Benchmark for Nb3Tl (Pm-3n)

Band gap. Calculations give 0.00 eV with SG4, 0.00 eV with hybrid DFT (HSE06), 0.00 eV with DFT (r2SCAN), 0.00 eV with DFT (PBEsol), 0.00 eV with PW91, 0.00 eV with PBEsol+DMFT and 0.00 eV with DFT (LDA). In the lab it is 0 eV (A15, a metal, no gap).

Lattice constant a. Calculations give 5.324 Å with DFT (r2SCAN) and 5.277 Å with DFT (PBEsol). In the lab it is 5.297 Å (diffraction).

Volume. Calculations give 18.4 Å³/atom with PET-OMAD-S (machine-learned potential), 18.86 Å³/atom with DFT (r2SCAN), 18.36 Å³/atom with DFT (PBEsol), 19.28 Å³/atom with SevenNet-0 (machine-learned potential) and 18.38 Å³/atom with SG4. In the lab it is 18.58 Å³/atom (diffraction).